TiMo<sub>2</sub> (I4/mmm) | PET-OMat-S (machine-learned potential) | elastic constant C<sub>44</sub> 46.17 GPa | Voigt-Reuss-Hill Poisson ratio ν<sub>VRH</sub> 0.357 | polycrystalline longitudinal elastic wave velocity v<sub>l</sub> 5.665 km/s | transverse elastic wave velocity in the polycrystal 2.670 km/s | θ<sub>D</sub> from the mean sound velocity 356.2 K
PtCuAl (P3m1) | GGA-PBEsol | elastic constant C<sub>13</sub> 124.6 GPa | elastic constant C<sub>33</sub> 310.2 GPa | elastic constant C<sub>44</sub> 60.77 GPa | Drude ħω_p (rms average over x, y and z) 6.994 eV | ω<sub>p</sub> (basal plane) 6.606 eV | c-axis Drude plasma frequency 7.710 eV
AuCuSn<sub>2</sub> (R3), +1% biaxial strain in the (0001) plane | PET-OMAD-S (machine-learned potential) | E<sub>strained</sub> − E<sub>unstrained</sub> 1.661 meV atom⁻¹ | avg. in-plane stress (+ = tension) 1.298 GPa
cuprite (Cu<sub>2</sub>O) | HSE06+D3(BJ) | calculated band gap 1.96 eV; vs measured: band gap 2.16 eV
Zr2N2O (P1), -4.5% uniaxial strain along [001], other dimensions held | GGA-PBEsol (remark: doubtful) | reciprocal of the direction-averaged inverse hole effective mass 0.868 m₀
simple cubic As | SevenNet-0 (machine-learned potential) | V/N 20.3 Å^3/atom; vs measured: As (R-3m): volume 21.30 Å³/atom (4 K, diffraction)
TiTaRu<sub>2</sub> (P4/mmm) | GGA-PBEsol | V/N 14.8 Å^3/atom
cubic CsPbBr<sub>3</sub>, +1.5% shear strain between [001] and [110] | LAK | reciprocal of the direction-averaged inverse hole effective mass 0.220 m₀ | E<sub>strained</sub> − E<sub>unstrained</sub> 0.126 meV atom⁻¹ | shear stress 0.060 GPa; vs measured: unstrained CsPbBr3 (Pnma): hole mass 0.24 m_e (single crystal, angle-resolved photoelectron spectroscopy)